{"formula": "InAlPAs", "sg": "P3m1, trigonal", "xc": "WC", "atomic volume [Å3/atom]": 24}
{"formula": "C5H10N10O2", "sg": "P-1", "case": "at 1 GPa", "measured": "C5H10N10O2 (P-1) at ambient pressure: volume 10.41 Å³/atom (100 K, diffraction)", "xc": "rVV10", "atomic volume [Å3/atom]": 10}
{"formula": "S", "sg": "R-3m", "case": "at 1.5 GPa", "measured": "S (Fddd) at ambient pressure: volume 25.78 Å³/atom (diffraction)", "xc": "LDA", "atomic volume [Å3/atom]": 19}
{"formula": "SrNiPdGe", "sg": "P6̄m2, hexagonal", "xc": "SevenNet-0 (machine-learned potential)", "atomic volume [Å3/atom]": 21}
{"formula": "YGa₂AlN₄", "sg": "I4̄, tetragonal", "xc": "SevenNet-l3i5 (machine-learned potential)", "atomic volume [Å3/atom]": 13}
{"formula": "HfZrPt12In2", "sg": "I4/mmm", "xc": "PBEsol", "atomic volume [Å3/atom]": 16}
{"formula": "C28H12F4N4O2S2", "sg": "P-1", "case": "at 1 GPa", "measured": "C28H12F4N4O2S2 (P-1) at ambient pressure: volume 11.58 Å³/atom (298 K, diffraction)", "xc": "r2SCAN+D3(BJ)", "atomic volume [Å3/atom]": 10}
{"formula": "BaSrMg₅Cu₅", "sg": "Pmmm, orthorhombic", "xc": "PET-OMat-S (machine-learned potential)", "atomic volume [Å3/atom]": 22}
{"formula": "CaSnC₂O₆", "sg": "R3̄, rhombohedral", "case": "(0001) biaxial strain, ε = -1.5%", "xc": "r²SCAN", "atomic volume [Å3/atom]": 13}
{"formula": "CsScMgF₆", "sg": "P312, trigonal", "xc": "r²SCAN", "atomic volume [Å3/atom]": 18}
{"formula": "Ti₄CoAu", "sg": "P4/mmm, tetragonal", "xc": "r²SCAN", "atomic volume [Å3/atom]": 16}
{"formula": "BeSnPSb", "sg": "Cc, monoclinic", "xc": "PET-OMAD-S (machine-learned potential)", "atomic volume [Å3/atom]": 23}
{"formula": "KAlSeTe", "sg": "Cc, monoclinic", "xc": "PBEsol", "atomic volume [Å3/atom]": 32}
{"formula": "Rb₂NiCl₅", "sg": "I4mm, tetragonal", "xc": "HISS", "atomic volume [Å3/atom]": 30}
{"formula": "La₂TiN₂Se₂", "sg": "I4/mmm, tetragonal", "xc": "PBEsol", "atomic volume [Å3/atom]": 18}
{"formula": "MoPt₃Si₅", "sg": "P3m1, trigonal", "xc": "PBEsol", "atomic volume [Å3/atom]": 16}
{"formula": "TiSe₃", "sg": "Cmcm, orthorhombic", "xc": "r2SCAN+D3(BJ)", "atomic volume [Å3/atom]": 22}
{"formula": "NbW2Mo8", "sg": "C2/m", "xc": "r²SCAN", "atomic volume [Å3/atom]": 16}
{"formula": "LaZr", "sg": "Pm-3m", "xc": "r²SCAN", "atomic volume [Å3/atom]": 28}
{"formula": "RbLiPtF₆", "sg": "P312, trigonal", "xc": "r2SCANh", "atomic volume [Å3/atom]": 16}
{"formula": "Al5PSb4", "sg": "R3m", "case": "+1% biaxial strain in the (0001) plane", "xc": "PET-MAD-S 1.6+D3(BJ) (machine-learned potential)", "atomic volume [Å3/atom]": 28}
{"formula": "Li₂NiO₂", "sg": "P3̄m1, trigonal", "case": "all spins aligned parallel", "measured": "Li2NiO2 (Immm): volume 9.39 Å³/atom (diffraction)", "xc": "SOGGA", "atomic volume [Å3/atom]": 8}
{"formula": "TiRhCoCu", "sg": "F4̄3m, cubic", "xc": "PBEsol", "atomic volume [Å3/atom]": 13}
{"formula": "BeCd₄S₅", "sg": "I4̄, tetragonal", "case": "(001) biaxial strain, ε = +2.25%", "xc": "PET-MAD-S 1.6+D3(BJ) (machine-learned potential)", "atomic volume [Å3/atom]": 23}
{"formula": "Ge₂Te₅", "sg": "C2/m, monoclinic", "xc": "PBEsol", "atomic volume [Å3/atom]": 30}
{"formula": "Cr₃Ni", "sg": "Pm3̄n, cubic", "case": "(001) biaxial strain, ε = +1%", "xc": "r²SCAN", "atomic volume [Å3/atom]": 11}
{"formula": "CoNi₇Si₂Ge₂", "sg": "Pm, monoclinic", "xc": "r²SCAN", "atomic volume [Å3/atom]": 11}
{"formula": "Ga₅P₃As₂", "sg": "C2, monoclinic", "case": "(010) biaxial strain, ε = -2%", "xc": "r²SCAN", "atomic volume [Å3/atom]": 21}
{"formula": "Nb₃Si₅C₈", "sg": "P3m1, trigonal", "case": "P = 3 GPa", "xc": "PBEsol", "atomic volume [Å3/atom]": 12}
{"formula": "Fr2NiH4", "sg": "I4/mmm", "case": "at 3 GPa", "xc": "r²SCAN", "atomic volume [Å3/atom]": 21}
{"formula": "NaBiS₂", "sg": "R3m, rhombohedral", "xc": "r²SCAN", "atomic volume [Å3/atom]": 24}
{"formula": "Mg2CdZn2Se5", "sg": "I-4m2", "case": "+3.6% uniaxial strain along [100]", "xc": "PET-MAD-S 1.6 (machine-learned potential)", "atomic volume [Å3/atom]": 26}